Formula, Space group, System, Method, Remark, Result, measured
TiGeSi2O8, Immm, -1.6% biaxial strain in the (001) plane, r2SCAN, -, volume 8.6 A^3/atom, -
CaZnC₂N₄, "R3̄m, No. 166", superlattice period 1 + 1, LDA, doubtful: it includes the strain energy of another functional's geometry, enthalpy of formation -0.70 eV/atom, -
K₃NaSiCN₄, "Cm, No. 8", -, r2SCAN, -, maximum zone-centre vibrational frequency of the computational cell 1971 cm⁻¹, -
Co₂C, "Pnnm, No. 58", -1.2% [100] uniaxial strain, r2SCAN, without LO-TO splitting, highest phonon wavenumber at q = 0 (without LO–TO splitting) 692 cm⁻¹, -
Ti₃ZnN, "Pm3̄m, No. 221", -, LDA, -, volume 13.0 A^3/atom, -
Mn₃NiN, "P4̄m2, No. 115", -, PBEsol, -, crystallographic density D_x 7.578 g cm⁻³; average nearest-neighbor distance ⟨d_NN⟩ 2.004 Å; lattice parameter a 3.743 Å; cell length c 7.431 Å; mean bond length between the Ni site and its 12 nearest neighbours 2.641 Å, -
SbInTe₃, "P2₁/m, No. 11", -, PBEsol, -, average first-shell bond length around the Te site 3.023 Å, -
RbIF, I4/mmm, -, AM05, -, lowest zone-center optical phonon frequency (negative if imaginary) 43.11 cm⁻¹, -
Pd₂AuZn₃, "P4/mmm, No. 123", -, PBEsol, -, lowest zone-center optical phonon frequency (negative if imaginary) 61.73 cm⁻¹, -
Hf₂Ni, "I4/mcm, No. 140", -, SCAN+rVV10, -, volume 17.0 A^3/atom, volume 17.95 Å³/atom (diffraction)
RuCu, "P4/mmm, No. 123", -, PBEsol, -, density of electronic states g(E) within roughly 0.2 eV on either side of the Fermi level 1.336 states/eV per atom; mean carrier speed at the Fermi energy 3.852 10⁵ m/s, -
Ga3Al3P4As2, Pmm2, -, PBEsol, doubtful, effective mass of electrons 0.34 m0, -
MoAu2, Fd-3m, -, PET-OMat-S (machine-learned potential), -, volume 18.0 A^3/atom, -
Sr₅MgO₆, "C2/m, No. 12", "+3% (100) biaxial strain, out-of-plane dimension fixed", PBEsol, without LO-TO splitting, highest phonon wavenumber at q = 0 (without LO–TO splitting) 422 cm⁻¹, -
ScInN₂, "P4/nmm, No. 129", -, LDA, -, effective mass of electrons 0.29 m0, -
cubic perovskite BaNbO3, Pm-3m, -, r2SCAN, -, density of electronic states g(E) within roughly 0.2 eV on either side of the Fermi level 0.251 states/eV per atom, -
La6SnSiC2, Fm-3m, -, WC, -, density of electronic states g(E) within roughly 0.4 eV on either side of the Fermi level 0.577 states/eV per atom, -
ZrPtSi, Pnma, -, PET-OMAD-S (machine-learned potential), -, bulk modulus B_0 178 GPa, -
Li₂YAlSeS₃, "Pm, No. 6", at the lattice parameters of Li₂YScSeS₃, r2SCAN, -, average nearest-neighbor distance ⟨d_NN⟩ 2.566 Å; mean bond length between the Al site and its 6 nearest neighbours 2.560 Å, -
Sm₂Rh₆BC, "Fm3̄m, No. 225", -, PET-OMat-S (machine-learned potential), -, G_H 80.15 GPa; polycrystalline Young's modulus (Hill) 210.3 GPa; maximum zone-centre vibrational frequency of the computational cell 580.9 cm⁻¹; mixing energy relative to SmRh₃C and SmRh₃B in the Pm3̄m structure -13.04 meV atom⁻¹; Poisson's ratio (Hill) 0.312; aggregate compressional wave velocity V_P 5.307 km/s, -
HgPb₂I₃Cl, "Cm, No. 8", -, PBEsol, -, bulk modulus B_0 4 GPa, -
Mg₂Ta₂Ti, "I4/mmm, No. 139", -, MACE-MPA-0 (machine-learned potential), -, elastic stiffness c11 171.6 GPa; elastic stiffness c12 29.00 GPa; elastic stiffness c13 57.15 GPa; elastic stiffness c33 111.9 GPa; elastic stiffness c44 46.80 GPa, -
K₄H₃F, "I4/mmm, No. 139", -, PBEsol, -, volume 20.9 A^3/atom, -
Sc3RbCu2O6, C2/m, -, HSE06, -, energy at which optical absorption first reaches 10 per micrometre 4.794 eV; reflectance R at λ = 589 nm 10.74 %; refractive index at 589 nm 1.975; Im(ñ) at 589 nm 0.000; refractive index at 193 nm 2.198; Im(ñ) at 193 nm 0.770, -
Mo₆B₂Ge, "P312, No. 149", -, PBEsol, -, volume 14.7 A^3/atom, -
Hf₈Rh₂AgAu, "I4/mmm, No. 139", -, MACE-MPA-0 (machine-learned potential), -, enthalpy of formation -0.46 eV/atom, -
MgCoMn₃O₈, "P6₃mc, No. 186", -, BEEF-vdW, not the ground state, computed electronic band gap 0.53 eV, -
D019 WCo3, P63/mmc, -, HSE06, -, computed electronic band gap 0.00 eV, -
Sr6ZrO8, Fm-3m, +4.5% uniaxial strain along [111], PBEsol, -, lowest zone-center optical phonon frequency (negative if imaginary) 55.51 cm⁻¹; mean high-frequency relative permittivity 3.684; direction-averaged n(0) 1.919; extraordinary minus ordinary refractive index 0.023, -
Mn₂Ge, "P6₃/mmc, No. 194", -, LDA, -, density of electronic states g(E) within roughly 0.2 eV on either side of the Fermi level 1.057 states/eV per atom; spin polarisation near the Fermi level -17.69 %; maximum site-projected spin moment 1.805 Bohr magnetons, -
BaLaZn2Si2, P-3m1, -1% biaxial strain in the (0001) plane, HSE06, -, computed electronic band gap 0.00 eV, -
Rh₂AlSi₂, "P3̄m1, No. 164", -, r2SCAN, -, enthalpy of formation -0.73 eV/atom, -